Calculated properties

At the EAM (force field) level, Co2 Ni9 Pt1 in #123 (at 4 gigapascals) shows a K_0 of 207 GPa.
At the rev-vdW-DF2 level, niobium(V) iodide in #2 (at 4 gigapascals) shows a mean atomic volume of 32.2 Å^3/atom. As measured, NbI5 (P-1) at ambient pressure has a volume of 37.95 Å³/atom (diffraction).
At the PBE0 level, Pt1 S6 Se2 Zr3 in #156 shows a theoretical band gap of 1.72 eV.
According to r2SCAN, Ag1 Au1 In2 Ni1 in #156 (-3% uniaxial strain parallel to [112̄0]) has a length of lattice vector a of 4.516 angstrom, a c-axis lattice parameter of 5.543 angstrom, a mass density of 10.36 g cm⁻³, a nearest-neighbor distance averaged over all atoms of 2.684 angstrom, a shortest Ni nearest-neighbour distance of 2.609 angstrom and a maximum first-shell Ni–neighbour separation r_max of 3.274 angstrom.
According to LDA, C2 Fe1 N3 Ti4 in #160 (remark: doubtful: it includes the strain energy of another functional's geometry) has a ΔE_f of -1.46 eV/atom.
At the PBEsol level, B6 Co21 Mn2 in #225 (at 6 gigapascals) shows a mean atomic volume of 9.1 Å^3/atom.
At the vdW-DF2 level, In5Ga2PSb6 in R3m (-1% biaxial strain in the (0001) plane) shows a theoretical band gap of 0.00 eV.
At the WC level, beryllium telluride in #216 (+1.2% uniaxial strain parallel to [110]) shows a theoretical band gap of 1.79 eV. When unstrained BeTe (zinc blende, F-43m) is measured, the band gap is 2.8 eV (300 K, indirect, optical reflection).
According to HISS, ordered HfCuGe₀.₅Si₀.₅As in #115 has a DOS within ~0.2 eV of E_F of 0.108 states/eV per atom.
According to PBEsol, Hf8 Ni1 in #139 (keeping the Ta₈Ni lattice) has a DOS within ~0.2 eV of E_F of 1.209 states/eV per atom.
At the WC level, Fe1 Ge1 Hf1 in #194 shows a net spin moment of 0.16 Bohr magnetons per atom.
At the PBEsol level, plutonium(III) chloride in #176 shows a net spin moment of 1.25 Bohr magnetons per atom.